wurtzite boron nitride, pressure: 8 GPa by DFT (PBEsol) (remark: without LO-TO splitting) -> top zone-centre optical mode 1131 cm⁻¹; vs experiment: BN (hexagonal, P63/mmc) at ambient pressure: highest zone-centre phonon 1370 cm⁻¹ (Lorentz oscillator parameters from literature infrared data)
ZnAu2Hf (Fm-3m, No. 225) by DFT (PBEsol) -> volumetric mass density 15.51 g cm⁻³, ⟨dNN⟩ 2.809 Å, a 6.488 Å, mean bond length between the Zn site and its 8 nearest neighbours 2.809 Å
YSeH (P-6m2), +2.4% uniaxial strain along [11-20], other dimensions held by DFT (PBEsol) -> E(ε) − E(0) 4.790 meV atom⁻¹, longitudinal stress in uniaxial tension (+) or compression (−) 4.073 GPa
LiAlSi (P4/nmm) by r2SCAN meta-GGA -> density of electronic states g(E) within roughly 0.2 eV on either side of the Fermi level 0.089 states/eV per atom
δ′-niobium nitride, biaxially strained by -2.4% in the (0001) plane by DFT (PBEsol) -> ε⊥ (normal to the (0001) plane) 1.340 %
α-lithium aluminate (R-3m, No. 166), uniaxially strained by -3% along [0001] by DFT (PBEsol) -> a 2.812 Å, cell length c 13.77 Å, volumetric mass density 3.482 g cm⁻³, ⟨dNN⟩ 1.952 Å, shortest bond length from Li to its first coordination sphere 2.069 Å, first-shell Li bond distance (max.) 2.069 Å; vs experiment: unstrained LiAlO2 (α, NaHF2 type, R-3m): a = 2.801, c = 14.214 Å; unstrained LiAlO2 (α, R-3m): density 3.4 g/cm³ (theoretical density)
cubic strontium chloride by DFT-LDA -> electron effective mass 0.37 m_0
ordered GaP0.5As0.5 (R-3m, No. 166) by MACE-MPA-0 (machine-learned potential) -> bulk modulus 83 GPa
β-tin, pressure: 3 GPa by PBE+D3(BJ) -> density of electronic states g(E) within roughly 0.2 eV on either side of the Fermi level 0.454 states/eV per atom, ⟨vF⟩ 13.18 10⁵ m/s
rock-salt scandium monosulfide (Fm-3m, No. 225) by DFT (PBEsol) -> cell volume per atom 17.0 Å^3/atom; vs experiment: volume 17.23 Å³/atom (diffraction)
carbon (C) (R-3m, No. 166) by optB88-vdW -> cell volume per atom 9.0 Å^3/atom; vs experiment: C (Fd-3m): volume 5.67 Å³/atom (313 K, diffraction)
marcasite-type FeSe2 (Pnnm) by PET-OMat-S (machine-learned potential) -> cell volume per atom 16.6 Å^3/atom; vs experiment: volume 16.48 Å³/atom (50 K, diffraction)